DFT results

vdW-DF2 run on spinel LiTi2O4 [Fd-3m, No. 227] finished: volume = 11.2 Å³ per atom [experimental value: volume = 10.55 Å³/atom (diffraction)]
AM05 run on ErVO4 [I41/amd] finished: volume = 12.9 Å³ per atom [experimental value: volume = 13.17 Å³/atom (diffraction)]
rev-vdW-DF2 run on RhPb [P6/mmm, No. 191] finished: volume = 21.2 Å³ per atom [experimental value: volume = 20.61 Å³/atom (diffraction)]
vdW-DF2 run on BaMn2Sb2 [I4/mmm] finished: volume = 29.8 Å³ per atom
PET-OMat (a learned potential that was trained on PBE), at its own relaxed structure and not DFT's run on L21 Pd2ZrAl finished: volume = 16.8 Å³ per atom
HSE run on AlVTe2O8 [P21/c, No. 14] finished: volume = 13.6 Å³ per atom [experimental value: volume = 13.05 Å³/atom (298 K, diffraction)]
revPBE+D3 run on Li3Al2 [R-3m, No. 166] finished: volume = 14.5 Å³ per atom
r2SCANh run on 1:2 ordered perovskite barium magnesium niobium oxide finished: volume = 13.6 Å³ per atom [experimental value: volume = 13.65 Å³/atom (diffraction)]
rev-vdW-DF2 run on ferruccite (NaBF4) [Cmcm] finished: volume = 12.0 Å³ per atom [experimental value: volume = 12.11 Å³/atom (diffraction)]
r2SCAN+rVV10 run on antifluorite Na2Se [Fm-3m] finished: volume = 25.6 Å³ per atom [experimental value: volume = 26.31 Å³/atom (diffraction)]
GGA-PBE run on rhombohedral gallium(III) fluoride finished: volume = 12.6 Å³ per atom [experimental value: volume = 11.77 Å³/atom (293 K, diffraction)]
revTPSS run on zirconium(III) chloride (ZrCl3) [P63/mcm, No. 193] (remark: it relaxed far from the starting structure) finished: volume = 40.3 Å³ per atom [experimental value: ZrCl3 (C2/m): volume = 40.84 Å³/atom (diffraction)]
PBE0 run on Tl2SnS3 [C2/m, No. 12] finished: volume = 29.1 Å³ per atom [experimental value: volume = 27.15 Å³/atom (diffraction)]
BEEF-vdW run on rubidium tetrachlorocuprate(II) (Rb2CuCl4) [Cmce, No. 64] finished: volume = 31.2 Å³ per atom [experimental value: volume = 28.70 Å³/atom (diffraction)]
r2SCAN+rVV10 run on indium trihydroxide (In(OH)3) [R-3, No. 148] finished: volume = 8.9 Å³ per atom
GGA-PBE run on GdAl2 [Fd-3m] finished: volume = 20.6 Å³ per atom